DFT results

Compound & Space group & Case & Functional & Remark & Result & expt. \\
\hline
Co1 Fe2 Ni1 & F222, orthorhombic & - & vdW-DF-cx & - & magnetization M 1.80 Bohr magnetons per atom & - \\
Ag1 Ru1 & Pmma, orthorhombic & - & BEEF-vdW & - & V/N 16.4 Å^3/atom & - \\
BiNO2F6 & Cmmm & - & r2SCAN+D3(BJ) & - & V/N 14.0 Å^3/atom & - \\
Mg1 Zn1 Zr1 & P4/nmm, tetragonal & - & LDA & - & V/N 18.7 Å^3/atom & - \\
Cs2Sn2O3 & R-3m & - & r2SCAN+rVV10 & - & conduction-band effective mass 0.30 m₀ & - \\
Al1 Li1 Pd1 Zr1 & F-43m, cubic & - & mTASK & doubtful & direction-averaged hole mass mh (harmonic mean) 0.709 m₀ & - \\
Sr2AlO3H & I4mm & -3% biaxial strain in the (110) plane & r²SCAN & - & calculated band-gap energy 4.33 eV & - \\
La1 O8 V2 Y1 & I-4m2, tetragonal & - & r²SCAN & - & formation enthalpy -3.32 eV/atom & - \\
Ni2 Si2 Y1 & I4/mmm, tetragonal & -2% biaxial strain in the (110) plane & r2SCAN+SOC & - & V/N 14.5 Å^3/atom & unstrained Ni2 Si2 Y1 (I4/mmm): volume 14.97 Å³/atom (diffraction) \\
C1 Mg1 Y1 Zr2 & P4/mmm, tetragonal & - & r²SCAN & - & calculated band-gap energy 0.00 eV & - \\
Fe3SnAl2 & P4/mmm & on the lattice of Fe3GaAl2 & r²SCAN & doubtful: it relaxed to a cell whose proportions differ from the given one's by over 8%; without LO-TO splitting & ω_max(Γ) 418 1/cm & - \\
Co2Si & P-62m & - & PET-OMat-S (machine-learned potential) & - & formation enthalpy -0.35 eV/atom & Co2Si (Pnma): formation enthalpy -123 kJ/mol, or -0.425 eV per atom (give or take 0.021, at 298 K, by Knudsen effusion mass spectrometry) \\
Mg1 N1 Zr3 & Pmmm, orthorhombic & -3.6% uniaxial strain along [100] & HSE06 & - & D(E) averaged from about 0.2 eV below to about 0.2 eV above EF 0.426 states/eV per atom; energy relative to the unstrained structure 17.36 meV/atom; axial stress under uniaxial loading (tensile positive) -8.182 GPa & - \\
Ge1 Pb5 Sn2 & Cmm2, orthorhombic & - & r²SCAN & - & V/N 37.7 Å^3/atom & - \\
Au1 Ga1 Te2 & I-42d, tetragonal & - & r²SCAN & - & softest optical mode frequency at q = 0 (negative if unstable) 19.81 1/cm & - \\
Cu1 O4 Sr2 & I4/mmm, tetragonal & at 8 GPa & optB86b-vdW & - & V/N 12.4 Å^3/atom & - \\
Ag2 S3 Te1 Ti1 Zn1 & Cm, monoclinic & - & MN15 & - & V/N 23.4 Å^3/atom & - \\
Ag1 Al5 Ta2 & P4/mmm, tetragonal & - & SevenNet-0 (machine-learned potential) & - & V/N 16.3 Å^3/atom & - \\
Cd1 Se1 Te3 Zn3 & R3m, rhombohedral & - & PBEsol & doubtful & orientationally averaged electronic relative permittivity εr,∞ 8.883; long-wavelength index of refraction (isotropic average) 2.980 & - \\
Cd4Zn2Se2Te3S & P1 & - & HSE06 & - & longest center-to-vertex distance in the Zn coordination polyhedron 2.690 angstrom & - \\
Re1 Si1 & P213, cubic & - & vdW-DF3-opt2 & - & V/N 13.7 Å^3/atom & volume 13.61 Å³/atom (diffraction) \\
Au1 Cl3 Cs1 K3 & Pm-3m, cubic & - & HSE06 & - & formation enthalpy -1.57 eV/atom & - \\
Na2BaSrBi2 & P-4m2 & - & PET-OMAD-S (machine-learned potential) & - & formation enthalpy -0.69 eV/atom & - \\
Ca1 Se4 Sn3 & Cmmm, orthorhombic & - & r²SCAN & - & softest optical mode frequency at q = 0 (negative if unstable) -45.98 1/cm & - \\